Within SCAN, rhombohedral Cl2CsI (R-3m) is found to have an enthalpy of formation of -1.42 eV atom⁻¹. When it is measured, the formation enthalpy is -511 kJ/mol (powder, reaction calorimetry with aqueous silver nitrate).

Within PBEsol, monoclinic AlGaNP (Cm) (+1.6% biaxial strain in the (001) plane) is found to have a V/N of 15.3 A^3/atom.

tetragonal Br3Cl3Cs2Sn2 (P4mm) (+1.6% uniaxial strain along [100], other dimensions held) was studied in PBE, where its average nearest-neighbor distance ⟨dNN⟩ equals 3.077 Å, its shortest bond length from Sn to its first coordination sphere equals 2.688 Å and its longest Sn–neighbour distance in the first coordination sphere equals 3.032 Å.

Within LDA, triclinic Mg5Se6Te2Zn3 (P1) (P1 order with 58% unlike pairs) is found to have an a of 7.953 Å, a b of 7.967 Å, a lattice constant c of 8.335 Å, a calculated density of 4.261 g/cm³ and an average nearest-neighbor distance ⟨dNN⟩ of 2.485 Å.

orthorhombic Ag2CuSn (Pmn21) (at 15 GPa) was studied in PBEsol, where its density of electronic states g(E) within roughly 0.2 eV on either side of the Fermi level equals 0.226 states/eV per atom.

Within r2SCAN, manganite (HMnO2) is found to have a me* of 1.56 m₀.

Within PBE, monoclinic ordered Ge0.625Si0.375 (Cm) (-2% uniaxial strain along [010]) is found to have a V/N of 22.2 A^3/atom.

monoclinic FeMnNi2 (C2/m) was studied in AM05 (remark: not the ground state), where its density of electronic states g(E) within roughly 0.2 eV on either side of the Fermi level equals 1.565 states/eV per atom, its average band velocity magnitude at EF equals 2.132 10⁵ m/s, its degree of spin polarisation around EF equals 7.24 % and its largest local magnetic moment (spin contribution) equals 2.152 μB.